Within HSE06@PBE, the (11-20) surface of RbYS2 [R-3m] (6.1 Å film) is found to have a calculated Eg (direct) of 3.042 eV.

Within HSE03, the (010) surface of SnGeTe2 [Cm] (4.3 Å film) is found to have a calculated Eg (direct) of 0.937 eV.

A (010)-oriented slab of ZrHfO4 (approximately 7 Å in thickness, {100}-oriented with respect to the parent tetragonal axes) was studied in HSE06 hybrid DFT, where its calculated Eg (direct) equals 5.201 eV.

A (110)-oriented surface of alpha-CsCl (5.6-Å-thick slab) was studied in HSE06 hybrid DFT, where its calculated Eg (direct) equals 5.379 eV. Measurements on bulk CsCl (Pm-3m) find a band gap of 8.3 eV.

SnSb2Te4 [R-3m] was studied in r2SCAN meta-GGA, where its calculated Eg (direct) equals 0.235 eV.

The (001) surface of CaMoO4 [I41/a] (11.1 Å film) was studied in HSE06 hybrid DFT, where its calculated Eg (direct) equals 4.806 eV. In the lab, bulk CaMoO4 (I41/a) shows a band gap of 4.76 eV (single crystal, optical absorption edge).

A sheet of Sb2S3 [C2/m] (2 layers) was studied in HSE06@PBE, where its calculated Eg (direct) equals 1.710 eV. When bulk Sb2S3 (Pnma) is measured, the smallest direct gap is 1.72 eV (single crystal, optical absorption).

A (010) film of InGaAlAs3 (about 10 Å thick ({100} on the underlying tetragonal axes), with Sb for the outermost As) was studied in HSE06@PBE, where its calculated Eg (direct) equals 1.048 eV.

Within HSE06@PBE, a (001)-oriented surface of anatase HfO2 (13.2-Å-thick slab) is found to have a calculated Eg (direct) of 5.550 eV. When bulk HfO2 (phase not stated) is measured, the smallest direct gap is 5.9 eV.

Within HSE06 hybrid DFT, a 2D form of Sn2S3Se [Pm] (2 ML) is found to have a calculated Eg (direct) of 1.710 eV.

The (010) surface of TeO2 [P212121] (9.9 Å film) was studied in HSE06@PBE, where its calculated Eg (direct) equals 4.141 eV. When bulk TeO2 (alpha-TeO2 (paratellurite), P41212) is measured, the smallest direct gap is 3.79 eV (powder, diffuse reflectance spectroscopy).

A (111)-oriented surface of Ge (d_slab = 16.6 Å, hydrogen termination) was studied in GGA-PBE, where its calculated Eg (direct) equals 0.169 eV.

Within PBE0@PBE, a (001)-oriented surface of ZnMg2O3 [I4/mmm] (12.7-Å-thick slab) is found to have a calculated Eg (direct) of 5.496 eV.

Within HSE06@PBE, monoclinic InGaO3 [C2/m] is found to have a calculated Eg (direct) of 3.422 eV. In the lab, it shows a band gap of 3.3 eV (β-Ga2O3 type, approximate).

Within rVV10, 2H-WTe2 is found to have a calculated Eg (direct) of 0.893 eV.

Within PBE0@PBE, a (10-10)-oriented surface of wurtzite GaAs [P63mc] (17.5-Å-thick slab) is found to have a calculated Eg (direct) of 1.898 eV. In the lab, bulk GaAs (sphalerite, F-43m) shows a band gap of 1.43 eV (at Γ).

Within GGA-PBE, a (101)-oriented surface of TlSe-type InTlTe2 [I4/mcm] (8.1-Å-thick slab) is found to have a calculated Eg (direct) of 1.042 eV.

A (11-20)-oriented surface of CuAgLi4Sb2 [R3m] (9.2-Å-thick slab) was studied in r²SCAN+D4, where its calculated Eg (direct) equals 0.539 eV.

Within PBE0, the (110) surface of xenotime YPO4 [I41/amd] (7.3 Å film) is found to have a calculated Eg (direct) of 7.030 eV. As measured, bulk YPO4 (I41/amd) has an optical gap of 8.55 eV (powder, 7 K, exciton peak in VUV luminescence excitation spectrum).

Within r2SCAN meta-GGA, Cu3In2ScO6 [C2/m] is found to have a calculated Eg (direct) of 1.395 eV.

The (100) surface of SnO2 [P42/nmc] (10.8 Å film) was studied in DFT-LDA, where its calculated Eg (direct) equals 0.388 eV. When bulk SnO2 (P42/mnm) is measured, the band gap is 3.6 eV (bulk).

Within HSE06 hybrid DFT, a 2D form of Mo2WS6 [Cm] (1-layer slab) is found to have a calculated Eg (direct) of 2.212 eV.

A (11-20)-oriented surface of CaSr2F6 [P-3m1] (7.9-Å-thick slab) was studied in DFT-LDA, where its calculated Eg (direct) equals 5.791 eV.

A sheet of In3Ga3Se2Te4 [Cm] (2 layers) was studied in PBE+D3(BJ), where its calculated Eg (direct) equals 1.011 eV.

A sheet of In6Se5S [Cm] (2 layers) was studied in HSE06@PBE, where its calculated Eg (direct) equals 1.731 eV.

Within PBE+D3(BJ), a (100)-oriented surface of θ-Al2O3 [C2/m] (22.7-Å-thick slab) is found to have a calculated Eg (direct) of 4.758 eV. In experiments on bulk Al2O3 (α, R-3c), the band gap is 8.8 eV (300 K).

Within HSE06@PBE, a (0001)-oriented slab of MgO (approximately 11 Å thick, with Zn on the outermost Mg sites) is found to have a calculated Eg (direct) of 3.799 eV.

Ga3As2Sb [Cc] was studied in HSE06@PBE, where its calculated Eg (direct) equals 0.893 eV.

Within HSE06@PBE, a (001)-oriented surface of tetragonal ZnP2 (18.4-Å-thick slab) is found to have a calculated Eg (direct) of 2.466 eV. Measurements on bulk ZnP2 (P43212) find a smallest direct gap of 2.46 eV (at an unstated temperature).

Within HSE06@PBE, a (100)-oriented surface of PbFCl-type LaOCl (10.3-Å-thick slab) is found to have a calculated Eg (direct) of 6.228 eV.

SiGe [Cm] was studied in GLLB-SC, where its calculated Eg (direct) equals 1.402 eV.

Within GGA-PBE, KH2N [P42/ncm] is found to have a calculated Eg (direct) of 2.584 eV.